DFT results

r²SCAN gives neutral antisite Sn on the Ti sublattice (8-fold site) in Ti5Sn3O (P63/mcm, No. 193) (periodic cell with 36 atoms) a mean outward shift of the defect site's first shell of neighbours of 0.074 Å and a largest shift of a host atom of 0.111 Å.
SevenNet-l3i5 (machine-learned potential) gives a neutral vacancy on the Si sublattice (site 3 of 11) in ordered Ge0.0625Si0.9375 (Pmm2, No. 25) (32-atom supercell, Ge-rich conditions) a formation energy of 2.35 eV.
WC gives the (11-20) Au3AgZn4 surface (R-3m, No. 166) (11.0-Å-thick slab) (remark: doubtful: it includes the strain energy of another functional's geometry) a surface energy of 1.34 J/m2.
r2SCAN+rVV10 predicts that the (0 1 0) Ca2MnBiO6 surface (C2/m, No. 12) (11.1-Å-thick slab) (remark: not the ground state) has a work function of 5.06 eV.
PBEsol gives a neutral vacancy on the Ni sublattice (next to 6 Co, 3 In and 2 Sb) in Co2Ni2InSb (P-6m2, No. 187) (periodic cell with 36 atoms) (remark: not the ground state) a density of states within about 0.4 eV of the Fermi level of 1.028 states/eV per atom, a spin polarisation near the Fermi level of -45.49 %, a net spin moment of the cell of 12.38 μB and a largest spin moment on one atom of 1.073 μB.
r²SCAN gives Os on the Ru site in Ru2B3 (P63/mmc, No. 194) (1/16 substitution) a substitution energy of 0.17 eV.
PBEsol predicts that K4Ag3AuZr2S8 (C2, No. 5) (remark: doubtful) has a hole mass (harmonic mean over directions) of 0.772 m_e.
r²SCAN gives Ti on the Zr site in Hf3Zr3In (P63/m, No. 176) (1/12 substitution) a density of states within about 0.4 eV of the Fermi level of 0.947 states/eV per atom.
HSE06 predicts that Pd on the Ge site in Sr2GeO4 (P21/c, No. 14) (1/4 substitution) (remark: doubtful) has a theoretical widest gap near the Fermi level of 1.861 eV.
HSE06 gives the (001) surface of TiTaO4 (P2/c) (10.0 Å film) an electron affinity of 3.27 eV.
GW (G₀W₀@r2SCAN) gives a neutral vacancy on the Ga sublattice (site 1 of 2) in ordered In0.25Ga0.75N (Pmm2, No. 25) (periodic cell with 32 atoms) (remark: doubtful) a theoretical widest gap near the Fermi level of 0.686 eV. When In0.25Ga0.75N (alloy, wurtzite, P63mc) is measured, the band gap is 2.71 eV (film, spectroscopic ellipsometry).
HSE06 gives the (10-10) surface of KBiS2 (P-3m1) (10.5 Å film) an ionization energy of 5.44 eV.